formula	space group	system	functional	remark	result	lab value
MoReS2Se2	Pm	(001) plane strained biaxially by +2.4%	PBE	-	electronic density of states near the Fermi level (within about 0.4 eV) 0.219 states/eV per atom	-
MoRuN2	P-3m1	-	PBEsol	doubtful: the cells may differ in a second way, such as a distortion that only some of them made, so their differences needn't come from the stated change	electronic density of states near the Fermi level (within about 0.4 eV) 0.752 states/eV per atom	-
Ni9Sn2Sb	I4/mmm	+3% [100] uniaxial strain	LDA	doubtful: the average over energy may be far from the value at the Fermi level itself, and can even change the other way	electronic density of states near the Fermi level (within about 0.4 eV) 0.904 states/eV per atom	-
Fe2CoPd	P4/mmm	-	optB88-vdW	-	electronic density of states near the Fermi level (within about 0.4 eV) 0.881 states/eV per atom; near-E_F spin polarization -61.09 %; largest local spin magnetic moment μ_spin 2.869 μB	-
VMo2NbO8	Pmmm	-	r2SCAN	doubtful	electronic density of states near the Fermi level (within about 0.4 eV) 0.590 states/eV per atom	-
Ti3TaNb4Ru8	P4mm	8 GPa	PBE+SOC	-	electronic density of states near the Fermi level (within about 0.4 eV) 0.759 states/eV per atom	-
beta-Fe2PO5	I41/amd	+1% biaxial strain in the (001) plane	PBEsol	-	electronic density of states near the Fermi level (within about 0.4 eV) 0.313 states/eV per atom; largest local spin magnetic moment μ_spin 3.706 μB; energy relative to the unstrained structure 1.964 meV atom⁻¹; ⟨σ_∥⟩ (tension positive) 2.936 GPa	unstrained Fe2PO5 (Pnma): ordered moment 4.22 μB (for Fe, the larger of two iron sites, at 12.1 K)
CoNiSi4	C2/m	(001) plane strained biaxially by -0.8%	PBEsol	-	electronic density of states near the Fermi level (within about 0.4 eV) 0.179 states/eV per atom; energy relative to the unstrained structure 1.414 meV atom⁻¹; ⟨σ_∥⟩ (tension positive) -2.196 GPa	-
TaSiC2	P3m1	at 3 GPa	LAK	-	electronic density of states near the Fermi level (within about 0.4 eV) 0.266 states/eV per atom	-
AuIn5Se8	F-43m	-	optB88-vdW	-	electronic density of states near the Fermi level (within about 0.4 eV) 0.266 states/eV per atom	-
Co3Ni2Si10	R-3m	-3% uniaxial strain along [1-100], other dimensions held	LDA	-	electronic density of states near the Fermi level (within about 0.4 eV) 0.227 states/eV per atom	-
HfZr3Si4	Pm	-	LDA	-	electronic density of states near the Fermi level (within about 0.4 eV) 0.293 states/eV per atom	-
Nb3TiO8	C2/m	-	PBE	-	electronic density of states near the Fermi level (within about 0.4 eV) 0.543 states/eV per atom; near-E_F spin polarization 9.11 %	-
Zr4GeAs7	Pm	-	PBEsol	-	electronic density of states near the Fermi level (within about 0.4 eV) 0.231 states/eV per atom	-
CrN (chromium nitride)	I4/mmm	-	PBE	doubtful	electronic density of states near the Fermi level (within about 0.4 eV) 0.503 states/eV per atom	-
Pt2Ge	Pnma	-	revPBE	-	electronic density of states near the Fermi level (within about 0.4 eV) 0.252 states/eV per atom	-